ordered Mg₀.₇₅Zn₀.₂₅Se (Amm2, #38), +1% biaxial strain in the (010) plane | r2SCAN | cell volume per atom: 26.8 Å^3/atom
Ca2SnO4 (Pbam), -3% biaxial strain in the (001) plane | HSE06 | cell volume per atom: 12.5 Å^3/atom [lab value: unstrained Ca2SnO4 (Pbam): volume 13.02 Å³/atom (diffraction)]
SiP (P6₃mc, #186) | r2SCAN+D3(BJ) | cell volume per atom: 17.7 Å^3/atom [lab value: SiP (Cmc21): volume 20.64 Å³/atom (293 K, diffraction)]
Mo2Cu3Ag3 (Amm2) | r2SCAN+SOC | cell volume per atom: 14.9 Å^3/atom
WCu₅Al₄ (P4/mmm, #123) | SevenNet-l3i5 (machine-learned potential) (remark: doubtful: it relaxed to a cell whose proportions differ from the given one's by over 8%) | cell volume per atom: 13.5 Å^3/atom
TiCuB (Cmcm, #63), -0.75% biaxial strain in the (001) plane | r2SCAN | cell volume per atom: 10.7 Å^3/atom
Ag₂ZnSiS₄ (I4̄2m, #121) | optPBE-vdW | cell volume per atom: 21.5 Å^3/atom
ordered Hg₀.₄Zn₀.₆S₀.₄Te₀.₆ (R3m, #160), +1% biaxial strain in the (10-10) plane | r2SCAN | cell volume per atom: 27.7 Å^3/atom
Ga5AlP2Sb4 (P3m1) | HSE06 | cell volume per atom: 26.1 Å^3/atom
CaB₂TiO₆ (R3̄c, #167) | r2SCAN+rVV10 | cell volume per atom: 10.4 Å^3/atom
La₂O₃ (R3̄, #148) | PBEsol | cell volume per atom: 18.5 Å^3/atom [lab value: La2O3 (Ia-3): volume 18.62 Å³/atom (diffraction)]
Hf₃C (Immm, #71) | r2SCAN | cell volume per atom: 18.3 Å^3/atom
ordered AgAlSe₁.₅Te₀.₅ (C2, #5), -1% biaxial strain in the (001) plane | PET-OMAD-S (machine-learned potential) | cell volume per atom: 25.2 Å^3/atom
Ga₆P₅As (Pmm2, #25) | PET-OMAD-S (machine-learned potential) | cell volume per atom: 20.5 Å^3/atom
TiW2MoSi8 (Cmmm) | HSE06 | cell volume per atom: 13.4 Å^3/atom
Sc₂IrCu (Immm, #71) | PBEsol | cell volume per atom: 16.3 Å^3/atom
Zn₃PCl₃ (Pm, #6) | PBEsol | cell volume per atom: 23.7 Å^3/atom
Pb₃Zn₂S₅ (R3̄m, #166) | PET-OMAD-S (machine-learned potential) | cell volume per atom: 21.3 Å^3/atom
TaSn₂ (I4/mcm, #140) | r2SCAN | cell volume per atom: 22.3 Å^3/atom [lab value: TaSn2 (Fddd): volume 22.04 Å³/atom (diffraction)]
BaSrAg4 (Immm) | PBEsol | cell volume per atom: 26.9 Å^3/atom
CoAlSi (F4̄3m, #216) | N12 | cell volume per atom: 13.2 Å^3/atom
Li₂ZnGeTe₄ (I4̄2m, #121) | PBEsol | cell volume per atom: 28.7 Å^3/atom
SrCdSSe (R3m, #160) | TM | cell volume per atom: 24.8 Å^3/atom
AgB (R3̄m, #166) | r2SCAN | cell volume per atom: 12.3 Å^3/atom
antifluorite Li2Te (Fm-3m) | r2SCAN+D3(BJ) | cell volume per atom: 22.3 Å^3/atom [lab value: volume 22.93 Å³/atom (diffraction)]
GdGaAl3 (I4mm) | LDA+U | cell volume per atom: 18.7 Å^3/atom
La₂AgCu (P4/mmm, #123) | HSE06 | cell volume per atom: 26.6 Å^3/atom
LaYSe₃ (Fdd2, #43) | HSE06 | cell volume per atom: 32.1 Å^3/atom
PbGe3 (I-42d) | SCAN | cell volume per atom: 27.0 Å^3/atom
SrO (P63/mmc) | PBEsol | cell volume per atom: 16.6 Å^3/atom [lab value: SrO (Fm-3m): volume 17.19 Å³/atom (298 K, diffraction)]
CsCaLaI₆ (P312, #149) | LDA (remark: doubtful: it relaxed to a cell whose proportions differ from the given one's by over 8%) | cell volume per atom: 47.2 Å^3/atom
Li₃NbO₄ (I4/mmm, #139), at 9 GPa | PBEsol | cell volume per atom: 8.2 Å^3/atom [lab value: Li3NbO4 (C2/m) at ambient pressure: volume 9.39 Å³/atom (20 K, diffraction)]